According to PBE+D3(BJ), substitutional Br on the S site (Br_S) in W2SSe3 in P3m1, trigonal (1 in 4) has a substitution energy of 1.84 eV.
At the DFT-LDA level, the (100) surface plane of InGa4As5 in Imm2, orthorhombic (4.1 Å film) shows a surface energy per unit area of 0.63 J m⁻².
At the DFT (PBE) level, the (100) surface plane of In2AlAs3 in I-4m2, tetragonal (8.5 Å film) shows a surface energy per unit area of 0.52 J m⁻².
According to DFT (PBE), the (10-10) surface of Ge3Si in P63mc (10.4 Å film, hydrogen-capped) has an ionisation energy of 4.45 eV.
According to rev-vdW-DF2, an atomically thin sheet of Mn2P2S3Te3 in Cm, monoclinic (1 layer) has a net magnetic moment μ of 0.88 Bohr magnetons per atom.
According to DFT (PBE), NaTl-type NaIn has an average volume per atom of 26.0 Å3/atom. Experiment gives it a volume of 24.63 Å³/atom (diffraction).
According to SevenNet-l3i5 (machine-learned potential), wolframite InTaO4 has an average volume per atom of 12.5 Å3/atom. In experiments on it, the volume is 11.98 Å³/atom (diffraction).
At the DFT (PBE) level, MgZnO2 in R-3m, rhombohedral shows a formation energy from the elements of -2.01 eV/atom.
At the PET-OMat-S (machine-learned potential) level, CoCu in P-6m2, hexagonal shows a GH of 65.24 GPa, an E_Hill of 173.7 GPa, a stiffness matrix element C11 of 289.8 GPa, a stiffness matrix element C12 of 159.2 GPa, a stiffness matrix element C13 of 88.37 GPa and a stiffness matrix element C33 of 294.8 GPa.
According to DFT (PBEsol), the (10-10) surface plane of MgCd2O3 in P-3m1, trigonal (11.2 Å film) has a surface energy per unit area of 2.18 J m⁻².
According to DFT (PBEsol), a neutral Nb vacancy defect (Vac_Nb) in Nb2CN in R-3m, rhombohedral (28-atom cell) has a N(E) within ~0.4 eV of EF of 0.332 states/eV per atom.
At the SCAN level, substitutional Pb on the Al site (Pb_Al) in WZ AlAs (5.56% Pb) shows a theoretical maximum bandgap in the neighbourhood of the Fermi energy of 0.839 eV and a theoretical HOMO-LUMO energy gap ΔEHL of 0.000 eV. When undoped AlAs (F-43m) is measured, the band gap is 2.16 eV.
At the PET-OMat-S (machine-learned potential) level, the (10-10) surface plane of δ′-NbN (5.1 Å film) shows a surface energy per unit area of 1.63 J m⁻².
At the DFT (r2SCAN) level, the (010) surface plane of Zn2CdHg3Te6 in Cm, monoclinic (13.4 Å film) shows an electron affinity χ of 4.08 eV.
According to DFT (PBEsol), substitutional N on the O site (N_O) in rutile SnO2 in P4_2/mnm, tetragonal (1 in 16) has a lattice constant a of 4.789 Å, a lattice parameter c of 3.220 Å, a ⟨d⟩ from the doped site to its 3 NNs of 2.109 Å and a relative change in volume per atom of 1.075 %.
At the optB88-vdW level, Ge3N4 in I-43d, cubic shows an average volume per atom of 11.8 Å3/atom.
According to DFT (r2SCAN), a neutral O vacancy defect (Vac_O) in CaPd3O4 in Pm-3n, cubic (32-atom cell) has a N(E) within ~0.4 eV of EF of 0.246 states/eV per atom.
At the PBE+D3(BJ) level, an atomically thin sheet of In2SeS in P-3m1, trigonal (2 layers) shows a cleavage energy Ecl of 0.31 J m⁻².
According to PBE+D3(BJ), substitutional Sb on the S site (Sb_S) (site 1 of 4) in TaMo3S8 in Imm2, orthorhombic (12.5% Sb) has a N(E) within ~0.4 eV of EF of 0.433 states/eV per atom.
According to r2SCAN+D3(BJ)-ATM, a neutral In vacancy in Y3InN4 in R-3m (under +1.2% of biaxial strain in the (0001) plane ({111} on the underlying cubic axes), 32-atom cell) (remark: doubtful: the moment doesn't fit the electron count, so bands are partly filled on this k-mesh) has a net spin magnetic moment per cell of 2.356 μ_B and a highest spin magnetic moment among all atomic sites of 0.282 μ_B.
According to PET-OMat-S (machine-learned potential), Mg3ZnO4 in P-43m, cubic has an average volume per atom of 12.3 Å3/atom.
According to DFT (PBEsol), CoAu3Cu2Sn6 in P-3m1, trigonal has an average volume per atom of 20.0 Å3/atom.
According to DFT (PBEsol), HfSnSe3S in P1, triclinic has an average distance from Se to its 3 nearest neighbors of 2.697 Å.
According to DFT (PBEsol), substitutional Ga on the Au site (Ga_Au) (site 1 of 3) in Au5CuSn6 in C2/m, monoclinic (1 in 15) has a N(E) within ~0.4 eV of EF of 0.378 states/eV per atom.
At the r2SCAN+D3(BJ) level, the neutral Ga self-interstitial (Ga_i) in In3GaSe3S in P3m1, trigonal (32-atom cell) shows a theoretical maximum bandgap in the neighbourhood of the Fermi energy of 1.017 eV and a theoretical HOMO-LUMO energy gap ΔEHL of 0.000 eV.
According to TPSS, NbMoAs2 in P-3m1 has a N(E) within ~0.4 eV of EF of 0.462 states/eV per atom.
At the MACE-MPA-0 (machine-learned potential) level, the (001) surface plane of TiGeSi in C2/c, monoclinic (4.4 Å film) shows a surface energy per unit area of 1.47 J m⁻².
According to HSE06@PBE, Sn2AsBr in Pmn21 has a theoretical minimum direct band gap of 1.107 eV.
At the DFT (PBE) level, the (11-20) surface plane of BaPtSb in P-6m2, hexagonal (4.6 Å film) shows a N(E) within ~0.2 eV of EF of 0.933 states/eV per atom.
According to DFT (r2SCAN), Cs4HfZrIBr11 in Cm, monoclinic (remark: doubtful: it includes the strain energy of another functional's geometry) has a formation energy from the elements of -2.01 eV/atom.
According to DFT (PBE), TiAl in P-3m1, trigonal has a lattice constant a of 2.956 Å, a lattice parameter c of 8.935 Å, a ρ of 3.675 g cm⁻³, an average nearest-neighbour interatomic distance of 2.795 Å and a shortest interatomic contact of 2.788 Å. In the lab, TiAl (P4/mmm) shows a density of 3.8 g/cm³.
According to DFT (r2SCAN), monoclinic ZrO2 in P2_1/c, monoclinic has a theoretical bandgap of 4.13 eV. Measurements on ZrO2 (P21/c) find a band gap of 5.5 eV.